[MACE-MPA-0 (machine-learned potential)] copper silver oxide Cu5AgO2 (No. 8): bulk modulus = 95 GPa
[r2SCAN] scandium aluminum silicide ScAl2Si (No. 119), (100) slab, 9.7 Å film: work function = 3.89 eV
[rSCAN] hexagonal LiO (No. 194), point defect Hf(Li) (site 2 of 2), 1 in 16: net spin moment of the cell = 3 μB, largest spin moment on one atom = 0.414 μB
[HSE06] barium osmium fluoride BaOsF6 (No. 166): largest spin moment on one atom = 1.244 μB
[DSH] monoclinic GaTe (No. 12), point defect Ni(Ga) (site 1 of 3), 1 in 18 (remark: doubtful): net spin moment of the cell = 1 μB
[PBEsol] copper gold oxide CuAuO2 (No. 194), point defect S(O), 1 in 16 (remark: doubtful): substitution energy = 1.28 eV
[HSE12] Cu3AsTe4 (No. 121): density of states within about 0.4 eV of the Fermi level = 0.074 states/eV per atom
[HSE06] Ba2YTaO6 (I4/m), (100) surface, 8.9 Å film: theoretical band gap = 4.80 eV; vs expt.: bulk Ba2YTaO6 (Fm-3m): band gap = 4.6 eV (powder, diffuse reflectance)
[PBEsol] K5PdO2Br (No. 123), point defect Cs(K) (10-fold site), 1 in 20: substitution energy = 0.07 eV
[LDA] ZrSnS3Se (No. 156): theoretical widest gap near the Fermi level = 0.383 eV, theoretical gap between filled and empty levels = 0.383 eV
[r2SCAN] ordered PbS0.4Se0.2Te0.4 (No. 44), (010) slab, 6.2 Å film: electron affinity = 2.93 eV
[PET-MAD-S 1.6 (machine-learned potential)] rock salt HfC, point defect F(C), 1 in 16: substitution energy = -3.54 eV
[HSEsol] ScRhNiZn (F-43m): density of states within about 0.4 eV of the Fermi level = 0.369 states/eV per atom
[HSE06] barium niobium oxide BaNb2O6 (No. 55), point defect Re(Nb), 1 in 8: theoretical widest gap near the Fermi level = 1.678 eV, theoretical gap between filled and empty levels = 1.526 eV, net spin moment of the cell = 2 μB; vs expt.: undoped BaNb2O6 (C2221): band gap = 3.77 eV (powder, diffuse reflectance)
[PBEsol] TaTi3Mn8Al4 intermetallic (No. 221): volume = 12.8 Å³/atom
[r2SCAN] BiSeBr, point defect Sb(Se) in a sheet, 1 in 12 (remark: doubtful): work function = 6.04 eV
[PBEsol] RuFeP2 (Pmc21), Co substituting for Fe, 1 in 8: density of states within about 0.4 eV of the Fermi level = 0.497 states/eV per atom, net spin moment of the cell = 0.000 μB, largest spin moment on one atom = 0.000 μB, spin polarisation near the Fermi level = -1.62 %
[r2SCAN] barium iron tantalum oxide Ba2FeTaO6 (No. 123), point defect S(O) (next to 2 Ta), 1 in 24 (remark: not the ground state; doubtful): net spin moment of the cell = 18.89 μB
[HISS] Ba2CuP2O8, film, in (001) orientation,, about 13 Å thick, with Se for the outermost O: largest spin moment on one atom = 0.790 μB
[HSE06] calcium tin oxide Ca2SnO4 (No. 55), point defect Ta(Sn), 1 in 4 (remark: doubtful: it includes the strain energy of another functional's geometry): substitution energy = -2.85 eV
[PET-OMAD-S (machine-learned potential)] ordered In0.8Ga0.2P0.6As0.4 (No. 44): volume = 25.3 Å³/atom
[r2SCAN] Ru2PtGa3 (P4/mmm), Mn substituting for Ru, 1 in 8: substitution energy = 0.27 eV
[PBEsol] Cs2RuCl2Br4 (No. 139), point defect Cl(Br)^×, 36-atom cell: density of states within about 0.4 eV of the Fermi level = 0.464 states/eV per atom, spin polarisation near the Fermi level = -86.85 %, net spin moment of the cell = 8 μB, largest spin moment on one atom = 1.301 μB
[r2SCAN+rVV10] lanthanum nickel manganese germanide La2Ni3MnGe4 (No. 115), point defect Al(Ge) (site 1 of 3), 1 in 16: density of states within about 0.4 eV of the Fermi level = 0.530 states/eV per atom, spin polarisation near the Fermi level = 2.74 %, net spin moment of the cell = 14.62 μB, largest spin moment on one atom = 3.784 μB